DFT results

Formula & Symmetry & System & Method & Remark & Result & experimental value \\
\hline
NaGaTe2 & Pna21 & - & r2SCAN+rVV10 & - & density 4.61 g/cm³; energy above competing phases 27 meV/atom; cohesive energy 2.97 eV/atom & - \\
Ca-Zr-Al compound CaZrAl$_4$ & R-3m, No. 166 & - & DFT-r2SCAN & - & calculated band gap 0.00 eV & - \\
Y2PBr2 & P-3m1 & - & DFT-r2SCAN & - & spin polarisation of the current, negative for the minority spin 0.0 %; lowest plasma frequency of any direction 0.55 eV; highest plasma frequency of any direction 4.15 eV; resistivity times mean free path 29.4 10⁻¹⁶ Ω m²; resistivity times mean free path, along the best axis 19.8 10⁻¹⁶ Ω m²; root-mean-square Fermi velocity 6.85 10⁵ m/s & - \\
AcNaPo$_2$ & R-3m, No. 166 & - & DFT-HSE06 & - & volume 39.5 Å³ per atom & - \\
SbAsTe$_3$ & P-3m1, No. 164 & - & rev-vdW-DF2 & - & energy of formation -0.04 eV per atom & - \\
copper scandium tin sulfide (CuScSnS$_3$) & Cmc2$_1$, No. 36 & - & r2SCAN, of the electrons alone, at long wavelengths & - & refractive index 3.170; birefringence 0.086 & - \\
lanthanum antimonide (La$_4$Sb$_3$) & I-43d, No. 220 & - & r2SCAN+rVV10 & - & field gradient Vzz at La -5.41 10²¹ V/m²; asymmetry η of the gradient at La 0.00; frequency of ¹³⁹La's highest NQR line 5.78 MHz & - \\
Nb12AlSiSb2 & Fm-3 & - & DFT-PBEsol & - & shear modulus 71 GPa; Young's modulus 189 GPa & - \\
cesium calcium fluoride (Cs$_2$CaF$_4$) & I4/mmm, No. 139 & - & DFT-r2SCAN & - & net moment 0.00 μB per atom & - \\
calcium protactinium phosphide (CaPaP$_2$) & Fd-3m, No. 227 & - & DFT-r2SCAN & - & spin polarisation of the current, negative for the minority spin -47 %; lowest plasma frequency of any direction 2.06 eV; highest plasma frequency of any direction 2.06 eV; resistivity times mean free path 33.3 10⁻¹⁶ Ω m²; resistivity times mean free path, along the best axis 33.3 10⁻¹⁶ Ω m²; resistivity times mean free path, along the worst axis 33.3 10⁻¹⁶ Ω m² & - \\
Ca$_2$SrC$_3$S & P2$_1$, No. 4 & - & DFT-r2SCAN & - & volume 18.2 Å³ per atom & - \\
BiSr$_2$SbO$_6$ & R-3, No. 148 & - & DFT-HSE06 & - & energy of formation -2.03 eV per atom & - \\
lithium calcium nitride (Li$_4$CaN$_2$) & I4$_1$/amd, No. 141 & - & r2SCAN, without spin-orbit coupling & - & mean electron mass 0.34 electron masses & - \\
KClF$_2$ & P4/mmm, No. 123 & - & DFT-HSE06 & without LO-TO splitting & top optical phonon 507 cm⁻¹ & - \\
Rh3Te4 & C2/m & element: Te & a learned potential, harmonic, on a structure that the potential relaxed and DFT didn't & - & lowest optical phonon at Γ (negative if imaginary) by a learned potential 64 cm⁻¹; highest phonon at Γ without the LO shift by a learned potential 267 cm⁻¹; lowest phonon among the waves that double the cell (negative if imaginary) by a learned potential 40 cm⁻¹; most imaginary phonon (negative, or 0 if there is none) by a learned potential 0 cm⁻¹; top of the phonon spectrum by a learned potential 270 cm⁻¹; mean phonon frequency by a learned potential 159 cm⁻¹ & - \\
Mg-Pd-Ag compound MgPd$_2$Ag & P4/mmm, No. 123 & - & DFT-r2SCAN & - & net moment 0.00 μB per atom & - \\
yttrium aluminum germanide (YAlGe) & P-6m2, No. 187 & - & DFT-r2SCAN & - & net moment 0.00 μB per atom & - \\
barium silicide (BaSi$_8$) & P-3m1, No. 164 & - & DFT-r2SCAN & - & net moment 0.00 μB per atom & - \\
Ti2O3F & C2/m & - & r2SCAN+rVV10, from the optical spectrum & - & plasma energy of the free electrons 2.13 eV & - \\
La4Rh3 & I-43d & - & PBEsol, at 300 K with vibrations & - & volume at 300 K with vibrations by PBEsol 24.94 Å³ per atom & volume 25.70 Å³/atom (diffraction) \\
2H-LiNbS2 & P63/mmc & - & r2SCAN+rVV10 & without LO-TO splitting & top optical phonon 468 cm⁻¹ & - \\
ordered CsSe$_{0.5}$S$_{0.5}$ & Imm2, No. 44 & - & r2SCAN+rVV10 & - & net moment 0.00 μB per atom & - \\
barium magnesium sulfide (BaMgS$_2$) & Cmc2$_1$, No. 36 & - & DFT-r2SCAN & - & electronic permittivity by r2SCAN 4.41 & - \\
barium zinc phosphide (Ba$_5$Zn$_{44}$P$_{10}$) & Cmmm, No. 65 & - & DFT-r2SCAN & - & volume 17.2 Å³ per atom & - \\
Ga$_2$Hg$_7$H$_2$Te$_9$ & Amm2, No. 38 & - & r2SCAN+D4 & - & energy of formation -0.16 eV per atom & - \\
KNaH2 & R-3m & - & DFT-r2SCAN & - & volume 17.8 Å³ per atom & - \\
yttrium actinium antimonide (YAc$_3$Sb$_2$) & P-4m2, No. 115 & - & DFT-PBEsol & - & net moment 0.00 μB per atom & - \\
HfGeSe & P4/nmm & - & r2SCAN+rVV10 & - & net moment 0.00 μB per atom & - \\
TeO$_2$ & P2$_1$/c, No. 14 & - & optB86b-vdW & - & density 5.76 g/cm³; energy above competing phases 7 meV/atom & TeO2 (paratellurite, P41212): density 5.9 g/cm³ (single crystal, 293 K) \\
radium lead fluoride (Ra$_2$PbF$_6$) & Fmm2, No. 42 & - & DFT-r2SCAN & - & electronic permittivity 2.51; lowest optical vibration at Γ 54 cm⁻¹; highest vibration at Γ, with the longitudinal shift 348 cm⁻¹; mean frequency of the polar vibrations 121 cm⁻¹ & - \\
niobium oxide (Nb$_2$O$_5$) & Cm, No. 8 & NM calculation & DFT-r2SCAN & - & energy of formation -2.85 eV per atom & Nb2O5 (phase not stated): formation enthalpy -462.96 kcal/mol (298 K) \\
HgAg$_2$I$_2$Br$_2$ & C2, No. 5 & - & DFT-r2SCAN & - & energy of formation -0.41 eV per atom & - \\